DFT results

SrZnPtO4 in P2/m by DFT (PBEsol) => mean high-frequency relative permittivity 4.779, direction-averaged n(0) 2.186
copper(I) iodide (CuI) in F-43m, using the CuAt cell parameters by PBEsol+SOC (remark: without LO-TO splitting) => highest Γ-point phonon frequency 96 cm⁻¹ [expt.: unstrained CuI (F-43m): highest zone-centre phonon = 133 cm⁻¹ (single crystal, 80 K, Raman)]